Simulation summary

Crystal; Symmetry; System; Method; Remark; Result; experiment
LiNbO3-type MgTiO3; #161; -; r²SCAN; -; "lattice thermal conductivity along the a axis at 300 K from the Boltzmann transport equation with r2SCAN 12.60 W m⁻¹ K⁻¹; BTE-calculated b-direction phonon thermal conductivity κph at 300 K in r2SCAN 12.60 W m⁻¹ K⁻¹; c-axis lattice thermal conductivity at 300 K from the Boltzmann transport equation with r2SCAN 12.26 W m⁻¹ K⁻¹; cutoff MFP giving half of the total lattice thermal conductivity at 300 K by the BTE with the r2SCAN meta-GGA 31.9 nm; κL (avg., isotopically pure, 300 K, r2SCAN-BTE) 12.65 W m⁻¹ K⁻¹; r2SCAN BTE 4ph share of heat-carrying phonon scattering at T = 300 K 4.0 %"; MgTiO3 (R-3): thermal conductivity 7.53 W/(m K) (commercial dielectric ceramic grade)
Li4FeSbTe2O12; P1; -; r²SCAN; -; mean atomic volume 10.1 Å³/atom; -
Zr2TaC3; I4/mmm; -; phonons alone in r2SCAN, at 300 K; -; electronic mean free path ℓ at T = 300 K calculated with r²SCAN 7.7 nm; -
orthorhombic BaH(OH); #62; -; r²SCAN; -; bulk modulus K 42 GPa; -
tetragonal AgCuInGaTe4; #82; -; r2SCAN+rVV10; -; bulk modulus K 51 GPa; -
rhombohedral BiScTe3; #160; -; r2SCAN+rVV10; without LO-TO splitting; maximum zone-center phonon frequency (no LO-TO splitting) 234 cm^-1; -
orthorhombic Cu2SiS3; #36; -; B3LYP; -; ΔEf -0.58 eV per atom; -
monoclinic CaMg2Ga2N4; #8; -; r2SCANh; -; mean atomic volume 12.4 Å³/atom; -
Zr3PtC; Cmcm; -; r²SCAN; -; calculated E_gap 0.00 eV; -
orthorhombic Tl2Cu2SnTe4; #42; -; HSE; -; calculated direct band gap 0.94 eV; -
orthorhombic Mg2HgTe3; #44; -; HSEsol; without LO-TO splitting; maximum zone-center phonon frequency (no LO-TO splitting) 257 cm^-1; -
rock-salt CaO; Fm-3m; -; an independent-particle absorption spectrum (r2SCAN, shifted to HSE06's gap); -; "calculated absorption onset relative to the band gap 0.42 eV; Δn(589 nm) 0.000; RI at 589 nm 1.84"; refractive index 1.84 (NaCl type, average over various wavelengths)
orthorhombic TiGe2 (1 1 1) surface; #63; -; r²SCAN; -; vacuum work function 4.52 eV; -
trigonal SrAl2H2; #164; -; G₀W₀@r2SCAN; -; "hot-electron lifetime at 2 eV (G0W0) 10.8 fs; electron IMFP at 2 eV (G0W0) 7.1 nm; electron IMFP at 5 eV (G0W0) 1.62 nm; G0W0 quasiparticle lifetime of holes 2 eV below the Fermi level 7.2 fs; G0W0 hole inelastic mean free path at 2 eV 4.4 nm"; -
K3Hg4F12; Pm; -; r2SCAN+rVV10; -; mean atomic volume 17.4 Å³/atom; -
rhombohedral RbIrS2; #166; -; G₀W₀@r2SCAN (with r2SCAN's spin-orbit coupling added); -; "calculated lowest direct G₀W₀ quasiparticle gap including SOC 2.35 eV; calculated difference between the direct and fundamental band gaps (G0W0+SOC) 0.15 eV"; -
tetragonal AgZn2InTe4; #82; temperature: 300; Boltzmann equation in r2SCAN; -; "average κL at 300 K (BTE, r2SCAN) 3.77 W m⁻¹ K⁻¹; minimum over directions of the r2SCAN lattice thermal conductivity (LTC) at 300 K 3.73 W m⁻¹ K⁻¹; maximum-to-minimum directional phonon thermal conductivity ratio at 300 K from the r²SCAN functional 1.01; average frequency-normalised phonon broadening at 300 K at the r2SCAN level 1.6 %; proportion of κL due to wave-like phonon tunnelling at 300 K (Boltzmann equation, r2SCAN) 2.29 %"; -
trigonal Cr5Se6S2; #164; -; r²SCAN; -; "modulus of rigidity (G) 37 GPa; E 91 GPa"; -
ferroelectric LiTaO3; #161; temperature: 300; HSE; -; κL,c (300 K, BTE, HSE06) 7.25 W m⁻¹ K⁻¹; thermal conductivity 4.2 W/(m K) (single crystal)
tetragonal Sc2InAl; #123; -; r²SCAN; -; "modulus of rigidity (G) 43 GPa; E 109 GPa"; -
ScMg2Zn; F-43m; -; r²SCAN; -; ΔEf -0.14 eV per atom; -
tetragonal MgBeGe2As4; #82; -; HSE; -; mean atomic volume 22.2 Å³/atom; -
trigonal LuYO2(O2); #156; (01-12) surface plane; r²SCAN; may be polar; surface energy per unit area 1.03 J m⁻²; -
tetragonal BaHfN2; #129; -; G0W0 with spin-orbit coupling; -; calculated E_gap 2.42 eV; band gap 2.17 eV (polycrystal, optical absorption edge)